Simulation summary

compound & space group & system & theory & remark & result & measured \\
\hline
Mg4GeSiO8 & P3m1 & - & SevenNet-0 (machine-learned potential) & - & volume per atom 11.1 A^3/atom & - \\
V2HfN3 & P-3m1, #164 & - & DFT (PBEsol) & - & average DOS within approximately ±0.2 eV of the Fermi level 0.699 states/eV per atom; intraband plasma frequency ω_p (isotropic average) 5.327 eV; in-plane Drude plasma frequency 5.329 eV; unscreened plasma frequency along c 5.323 eV; directionally averaged resistivity–mean free path product 6.968 10⁻¹⁶ Ω m²; ρλ figure of merit for basal-plane transport 6.835 10⁻¹⁶ Ω m² & - \\
Na3Fe3PdO8 & R-3m & - & DFT (PBEsol) & not the ground state; doubtful: the cells may be in different spin or electronic states, so their differences needn't come from the stated change & net spin moment 0.93 μB per atom & - \\
zinc blende SiGe & F-43m, #216 & +0.8% equibiaxial strain in (110) & PET-MAD-S 1.6 (machine-learned potential) & - & lowest zone-center optical phonon frequency (negative if imaginary) 404.0 cm^-1 & - \\
NaAu2 & Fd-3m & - & DFT (PBE) & - & calculated density 11.08 g/cm^3 & - \\
IrCo & P-3m1, #164 & - & DFT (PBE) & - & average DOS within approximately ±0.2 eV of the Fermi level 1.037 states/eV per atom; spin polarization near the Fermi level -11.61 %; largest local magnetic moment (spin contribution) 1.688 μB & - \\
Sc2O3 & R-3c, #167 & uniaxially strained by -1% along [0001] & DFT (PBEsol) & - & energy relative to the unstrained structure 0.750 meV atom⁻¹; uniaxial normal stress (compression negative) -1.884 GPa & - \\
InBaO2I & Cmcm, #63 & - & DFT (PBEsol) & - & m_e* 0.36 m_0 & - \\
In2CaSi2 & P4mm, #99 & +2% equibiaxial strain in (001) & WC & - & average DOS within approximately ±0.2 eV of the Fermi level 0.219 states/eV per atom & - \\
KF & Fm-3m & +3.6% biaxial strain in the (111) plane, other dimensions held & DFT (PBE) & without LO-TO splitting & highest optical phonon frequency at Γ 137 cm^-1 & unstrained KF (Fm-3m): highest zone-centre phonon = 185.8 cm⁻¹ \\
CsCl-type OsZr & - & - & DFT (PBEsol) & - & average DOS within approximately ±0.2 eV of the Fermi level 0.239 states/eV per atom & - \\
InScN2 & Pmn2_1, #31 & - & B3PW91 & - & computed lowest direct bandgap 2.922 eV & - \\
Ge2SSe & Pmn2_1, #31 & - & optB88-vdW & - & volume per atom 23.8 A^3/atom & - \\
Mo3ReS8 & Pmm2 & - & PBE+D3(BJ) & - & volume per atom 17.2 A^3/atom & - \\
Sn2CuCoZr2 & P3m1, #156 & - & DFT (PBEsol) & doubtful & average DOS within approximately ±0.2 eV of the Fermi level 0.153 states/eV per atom & - \\
Ti2SrB2O7 & R32, #155 & - & DFT (PBEsol) & - & volume per atom 15.6 A^3/atom & - \\
LiSbF6 & R-3 & - & DFT (PBE) & - & m_e* 1.02 m_0 & - \\
Ge3N4 & P31c, #159 & biaxially strained by -2.4% in the (0001) plane, cell otherwise fixed & DFT (PBE) & - & m_e* 0.27 m_0 & - \\
NbSe2 & - & ultrathin sheet, ΔL/L_0 = +1.5% along the in-plane direction orthogonal to a shortest lattice vector, other dimensions clamped & DFT (PBE) & without LO-TO splitting & highest optical phonon frequency at Γ 280 cm^-1 & - \\
HgBe3S3Se & P3m1 & - & MACE-MPA-0 (machine-learned potential) & without LO-TO splitting & highest optical phonon frequency at Γ 575 cm^-1 & - \\
HfTi3Si2Ge2 & Pm & -2.25% biaxial strain in the (001) plane & DFT (PBEsol) & - & volume per atom 15.3 A^3/atom & - \\
ZrHfO4 & P2_1/m, #11 & - & DFT-LDA & - & m_e* 1.38 m_0 & - \\
MnTe & P6_3/mmc, #194 & under uniaxial strain of +2% in the [11-20] direction, other dimensions fixed & TPSS & not the ground state & net spin moment 1.98 μB per atom & - \\
NiFeB2 & Pmn2_1, #31 & [001], [010] shear strain component = +6.75% & WC & doubtful & average DOS within approximately ±0.2 eV of the Fermi level 0.396 states/eV per atom & - \\